crystal & space group & case & theory & remark & result & measured \\
\hline
Ca$_3$SiO$_5$ & P6$_3$mc & neutral silicon-site vacancy, 36-atom simulation cell & r2SCAN & doubtful: the cell isn't fully relaxed & cell spin magnetic moment 4 Bohr magnetons; highest spin magnetic moment among all atomic sites 0.749 Bohr magnetons & - \\
Al$_2$Ti & P6$_3$/mmc & manganese replacing titanium, 1/12 substitution & HSE06 & doubtful: the cells may be in different spin or electronic states, so their differences needn't come from the stated change & substitution energy E$_{sub}$ 1.1 eV & - \\
TlSm & Pm$\bar{3}$m & - & PET-OMat-S (machine-learned potential) & - & volume 29 Å3/atom & volume = 28.09 Å³/atom (diffraction) \\
Zr$_5$Te$_4$ & I4/m & (001) face, film thickness 7.6 Å & HSE06 & - & average DOS within approximately ±0.2 eV of the Fermi level 0.667 states/eV per atom & - \\
B8 MgTe & - & - & HSE06 & - & calculated widest DOS gap near the Fermi level E$_F$ 1.462 eV; calculated electronic gap between occupied and empty levels 1.462 eV & MgTe (zincblende, F-43m): band gap = 3.4 eV (direct, low temperature) \\
Ti2In3 & P4/m & Zr substituting for Ti, 1 in 12 & PBEsol & - & substitution energy E$_{sub}$ -0.4 eV & - \\
Ni$_5$CoRh$_4$ & C2/m & (100) face, film thickness 6.4 Å & PBEsol & - & average DOS within approximately ±0.2 eV of the Fermi level 1.589 states/eV per atom; spin polarisation near the Fermi level -36.69 %; highest spin magnetic moment among all atomic sites 1.902 Bohr magnetons & - \\
AlSr$_3$O & Pm$\bar{3}$m & - & LDA (VWN) & - & average DOS within approximately ±0.4 eV of the Fermi level 0.687 states/eV per atom & - \\